Task: estimate the r2SCAN meta-GGA result for Zr2Si2TeSe [P4mm].
Answer: computed band gap 0.00 eV

Q: What does HSE06 hybrid DFT give for Hf3GeO8 [P-43m]?
A: The computed band gap is 6.10 eV.

Q: What does r2SCAN+U give for W2Ti3O10 [P2_1/c]?
A: The computed band gap is 0.73 eV.

Task: estimate the HSE06 hybrid DFT result for Pd3CaBa2O6 [Fmmm].
Answer: computed band gap 3.03 eV

Task: estimate the HSE06 hybrid DFT result for Zr6GaN4 [Cmcm].
Answer: computed band gap 0.00 eV

Q: What does r2SCAN meta-GGA give for VZr2CrN4 [R-3m]?
A: The computed band gap is 0.00 eV.

Q: What does r2SCAN meta-GGA give for tetragonal BaTiO3 [P4mm]?
A: The computed band gap is 2.23 eV.
In the lab, it shows a band gap of 3.2 eV (tetragonal, approximate).

Task: estimate the r2SCAN meta-GGA result for CoSn3 [Cmmm].
Answer: computed band gap 0.00 eV
Measurements on CoSn3 (phase not stated) find a band gap of 0 eV (metallic, no gap).

Q: What does HSE06 hybrid DFT give for AlLu3O6 [R-3]?
A: The computed band gap is 6.13 eV.

Task: estimate the HSE06 hybrid DFT result for Y2Si2O7 [P2/c].
Answer: computed band gap 7.01 eV

Task: estimate the HSE06 hybrid DFT result for Co3FeLa4Si4 [P-42m].
Answer: computed band gap 0.00 eV

Task: estimate the PBE0 result for Ba7Ca8NiO32 [P1].
Answer: computed band gap 4.63 eV

Q: What does r2SCAN meta-GGA give for sudburyite (PdSb)?
A: The computed band gap is 0.00 eV.
Experimentally, it has a band gap of 0 eV (B8_1, a metal, no gap).

Task: estimate the r2SCAN+rVV10 result for GaZnSbTe [Pmn2_1] (nonmagnetic calculation).
Answer: computed band gap 0.91 eV

Q: What does r2SCAN+rVV10 give for Ti6Sn4W3MoO32 [P1]?
A: The computed band gap is 2.45 eV.

Task: estimate the evGW0 result for ordered Sn0.875Ge1.125O3 [R3].
Answer: computed band gap 4.44 eV

Task: estimate the HSE06 hybrid DFT result for Ba6CaNi2W3O18 [P-3m1].
Answer: computed band gap 4.19 eV

Q: What does r2SCAN meta-GGA give for Cd2GeSiAsP3 [P1]?
A: The computed band gap is 1.42 eV.

Task: estimate the HSE06 hybrid DFT result for Be2LiBS4 [Pmn2_1].
Answer: computed band gap 4.21 eV

Task: estimate the HSE06 hybrid DFT result for spinel Ga2CdO4 [Fd-3m].
Answer: computed band gap 3.40 eV
Experimentally, Ga2CdO4 (Fd-3m) has a band gap of 3.5 eV (powder, diffuse reflectance).

Task: estimate the HSE06 hybrid DFT result for MgNi3B2 [P6222].
Answer: computed band gap 0.00 eV

Task: estimate the HSE06 hybrid DFT result for Ag2BeSnTe4 [I-42m].
Answer: computed band gap 0.28 eV

Task: estimate the HSE06 hybrid DFT result for KLa4P3Te2 [R-3m].
Answer: computed band gap 0.55 eV

Q: What does HSE06 hybrid DFT give for BeGe20Si10N40 [Pm]?
A: The computed band gap is 4.25 eV.

Task: estimate the HSE06 hybrid DFT result for ReBi3Ba4O12 [R3c].
Answer: computed band gap 1.97 eV

Q: What does HSE06 hybrid DFT give for ZnSbO3F [P-1]?
A: The computed band gap is 3.19 eV.

Q: What does DD-r2SCANH with spin-orbit coupling give for KAsF6 [R-3]?
A: The computed band gap is 12.64 eV.

Task: estimate the HSE06 hybrid DFT result for BaSrSmAgO5 [Pmc21] (remark: 4f levels left out).
Answer: computed band gap 2.42 eV

Q: What does r2SCANh give for Ba7Ge2S6 [Imm2]?
A: The computed band gap is 1.57 eV.

Q: What does r2SCAN meta-GGA give for Ga4CdO7 [C2/c]?
A: The computed band gap is 2.65 eV.

Task: estimate the HSE06 with spin-orbit coupling result for ordered Mg0.5Hg0.5Te [I-42d].
Answer: computed band gap 1.34 eV

Q: What does HSE06 hybrid DFT give for Ca2Si5N8 [Cc]?
A: The computed band gap is 4.67 eV.
Experimentally, Ca2Si5N8 (Cc) has an optical gap of 4.44 eV (monoclinic).